When the trigonal La3BiSe2 (10-10) surface (P-3m1) (3.8 Å thin film) is calculated with HSE06 hybrid DFT (remark: doubtful), the computed energy gap is 0.59 eV.
We ran r2SCAN+D3(BJ)-ATM on Sc substituting for Ti in Sr2HfTiO6 (C2/m) (1 in 4) and found that its substitution energy is 2.17 eV.
We ran GGA-PBEsol on the (10-10) surface of Y4PdZn2Al (R-3m) (5.7 Å film) and found that its workfunction is 3.27 eV.
We ran GGA-PBEsol on the (010) surface of In4NP2As (Cm) (8.0 Å film) and found that its electron affinity (EA) is 4.37 eV.
We ran r2SCAN+D3(BJ) on Al substituting for Ga (site 3 of 3) in Sr2Ga3 (C2/c) (1 in 18) and found that its substitution energy is 0.58 eV.
We ran GGA-PBEsol on the orthorhombic Y3ZnN (1 0 0) surface (Cmcm) (3.5 Å thin film) and found that its workfunction is 2.84 eV.
When a neutral Co-on-La antisite in LaRh2CoB (P4/mmm) (30-atom cell) is calculated with r2SCAN meta-GGA, the density of states N(E) averaged over approximately E_F ± 0.4 eV is 0.458 states/eV per atom, the DOS spin polarization near E_F is -58.37 %, the total spin magnetic moment of the cell is 9.478 Bohr magnetons and the maximum local spin moment is 2.382 Bohr magnetons.
We ran HSEsol on the monoclinic Ag2F5 (1 0 0) surface (C2/c) (13.5 Å thin film) and found that its workfunction is 7.42 eV.
When the hexagonal TaVB4 (11-20) surface (P6/mmm) (9.1 Å thin film) is calculated with HSE06 hybrid DFT (remark: doubtful: it includes the strain energy of another functional's geometry), the surface energy σ is 2.88 J/m².
When the orthorhombic Ba2PtAuAl4 (0 1 0) surface (Amm2) (10.7 Å thin film) is calculated with r2SCAN meta-GGA, the workfunction is 3.76 eV.
When orthorhombic FeZn2 (Cmcm) is calculated with GGA-PBEsol, the magnetization M is 0.72 μ_B/atom.
We ran PET-OMat-S (machine-learned potential) on trigonal RbLiTeCl6 (P312) and found that its elastic stiffness c44 is 5.39 GPa, its Poisson's ratio (Voigt–Reuss–Hill average) is 0.309, its speed of sound (longitudinal, polycrystalline) is 2.772 km s⁻¹, its transverse acoustic velocity v_T in polycrystalline form is 1.457 km s⁻¹ and its Debye temperature (elastic) is 152.2 K.
When the V_Ni (q = 0) defect (12-fold site) in tetragonal Ni5InP (P4/mmm) (28-atom supercell) is calculated with vdW-DF2, the density of states N(E) averaged over approximately E_F ± 0.4 eV is 0.436 states/eV per atom.
When the H_i (q = 0) defect in rhombohedral barium hexafluoroplumbate(IV) (R-3m) (24-atom supercell) is calculated with PBEsol+D3, the total spin magnetic moment of the cell is 1 Bohr magnetons and the maximum local spin moment is 0.324 Bohr magnetons.
When an atomically thin sheet of monoclinic Ga6Te4SeS (Cm) (N = 2 layers) is calculated with r2SCAN+D3(BJ), the ⟨d_NN⟩ is 2.481 Å, the distance between the outermost atomic planes is 13.03 Å and the average interlayer spacing is 7.512 Å.
We ran r2SCAN meta-GGA on the Cl_Se defect (site 2 of 2) in triclinic La6IrP2Se3 (P-1) (1 out of 9) and found that its lattice parameter a is 4.258 Å, its b-axis length is 8.732 Å, its c lattice constant is 9.603 Å, its mean dopant-site bond length (CN = 6) is 3.183 Å and its relative change in volume per atom is -0.247 %.
When trigonal NaCu4S4 (P-3m1) is calculated with GGA-PBEsol, the density of states N(E) averaged over approximately E_F ± 0.4 eV is 0.260 states/eV per atom.
When orthorhombic Sc4As3Se (Cmmm) is calculated with HSE12, the density of states N(E) averaged over approximately E_F ± 0.4 eV is 0.199 states/eV per atom.
Experimentally, FeCo2Ga (Fm-3m) has a = 5.751 Å (powder X-ray diffraction). When full-Heusler FeCo2Ga is calculated with GGA-PBEsol, the lattice parameter a is 5.637 Å.
When the orthorhombic CoZnSn (0 1 0) surface (Ama2) (8.1 Å thin film) is calculated with HSE06 hybrid DFT, the magnetization M is 0.55 μ_B/atom.
We ran GGA-PBEsol on In2Se (P-3m1) and found that its formation energy from the elements is -0.29 eV per atom.
When the Pb_Sb defect in hexagonal EuCuSb (P6_3/mmc) (1 out of 8) is calculated with r2SCAN meta-GGA (remark: doubtful), the density of states N(E) averaged over approximately E_F ± 0.4 eV is 2.325 states/eV per atom.
We ran TASK on the rhombohedral KIrSe2 (11-20) surface (R-3m) (11.6 Å thin film) and found that its electron affinity (EA) is 2.51 eV.
We ran vdW-DF-C09 on a (101) slab of trimanganese dinitride (film thickness ~11 Å) (remark: not the ground state) and found that its density of states N(E) averaged over approximately E_F ± 0.2 eV is 0.971 states/eV per atom, its DOS spin polarization near E_F is 10.04 % and its maximum local spin moment is 2.216 Bohr magnetons.
When tetragonal lithium zinc orthophosphate (I-4) is calculated with r2SCAN meta-GGA, the computed energy gap is 4.93 eV.
We ran r2SCAN meta-GGA on Sb substituting for Cu in chalcopyrite CuAlS2 (I-42d) (1 in 10) (remark: doubtful: the cells may differ in a second way, such as a distortion that only some of them made, so their differences needn't come from the stated change) and found that its mean dopant-site bond length (CN = 4) is 2.707 Å.
When La2SeSO2 (Cmc21) is calculated with r2SCAN meta-GGA (remark: doubtful: it includes the strain energy of another functional's geometry), the mixing energy relative to LaSO and LaSeO in the Cmce structure is 3.483 meV/atom.
When the trigonal Co4NiCu (11-20) surface (P3m1) (3.7 Å thin film) is calculated with GGA-PBEsol, the ⟨d_NN⟩ is 2.317 Å, the distance between the top and bottom atomic planes of the slab is 2.423 Å and the shortest interatomic distance d_min is 2.182 Å.
When hexagonal Ti4C2AsP (P-6m2) is calculated with v2-sregTM, the density of states N(E) averaged over approximately E_F ± 0.2 eV is 0.638 states/eV per atom.
When the (10-11) surface of SrTiO3 (R-3) (17.8 Å film) is calculated with PET-OMat-S (machine-learned potential), the surface energy σ is 0.58 J/m².
When the Cl_C defect (site 2 of 2) in monoclinic HfNb2Ti3C6 (C2/m) (1 out of 18) is calculated with r2SCAN meta-GGA, the lattice parameter a is 5.487 Å, the b-axis length is 9.509 Å, the c lattice constant is 5.474 Å, the mean dopant-site bond length (CN = 6) is 2.456 Å and the relative change in volume per atom is 2.894 %.
When Mn5Co (Cmmm) is calculated with SOGGA (remark: doubtful: the run may have ended in a false, metastable or unconverged electronic or spin state), the density of states N(E) averaged over approximately E_F ± 0.2 eV is 1.576 states/eV per atom and the maximum local spin moment is 0.000 Bohr magnetons.